Calculated properties

C4H4N8O2 (space group P21/c) was studied in r²SCAN+D3(BJ), where its calculated smallest direct gap equals 2.526 eV. Within r²SCAN, La2InO2 (space group I4/mmm) (cell parameters taken from La2BiO2) is found to have a mean distance to the nearest neighbour of 2.635 Å and a mean distance from the In site to its 20 nearest neighbours of 3.942 Å. InGeP (space group R3m) was studied in PET-OMat-S (machine-learned potential), where its bulk modulus equals 33 GPa. Within WC, YMnRh2 (space group P4/mmm) is found to have a density of states within about 0.2 eV of the Fermi level of 0.553 states/eV per atom, a mean Fermi velocity of 3.861 10⁵ m/s, a spin polarisation near the Fermi level of 34.68 %, a largest spin moment on one atom of 3.685 μB, a magnetocrystalline anisotropy (positive for an easy axis) of -0.073 meV/atom and a magnetocrystalline anisotropy per volume (positive for an easy axis) of -0.723 MJ/m³. In the lab, Xe (Fm-3m) at ambient pressure shows a band gap of 9.29 eV. Xe (space group P63/mmc) (external pressure of 1.5 GPa) was studied in HSEsol, where its calculated smallest direct gap equals 7.296 eV and its hole mass (harmonic mean over directions) equals 1.179 m_e. Within HSE12s, MnVSe3 (space group P21/m) (ε_biax = +2.25% in the (001) plane, all other strains zero) is found to have a calculated band gap of 0.0 eV. Within r²SCAN, RuCo2Ni2Si10 (space group R3m) (+2.4% uniaxial deformation along [0001]) is found to have a density of states within about 0.4 eV of the Fermi level of 0.245 states/eV per atom, an energy relative to the unstrained cell of 5.735 meV/atom and a uniaxial stress, positive in tension of 6.094 GPa. Within TM, CrAu3 (space group Pm-3m) (ε_biax = +2% in the (001) plane, all other strains zero) is found to have a magnetic moment of 1.1 μB per atom. Within GGA-PBEsol, Ti2TaNbCo4Al4 (space group Cm) (-3% biaxial strain in the (001) plane) is found to have a volume of 13 Å³ per atom. Mg5Zn2Se3Te4 (space group R3m) was studied in GGA-PBEsol, where its volume equals 29 Å³ per atom. Within HSE06, BaMgAgGa (space group R3m) (+1.2% uniaxial deformation along [0001]) is found to have a calculated band gap of 0.0 eV. CaIn2Po4 (space group I422) was studied in r²SCAN, where its electron effective mass equals 0.18 electron masses.